Computed values

monoclinic AlScN₂O₈ (C2) by SevenNet-l3i5 (machine-learned potential) => bulk modulus K 27 GPa
cubic titanium monocarbide by DFT-PBE => bulk modulus K 254 GPa [experiment: bulk modulus = 240 GPa]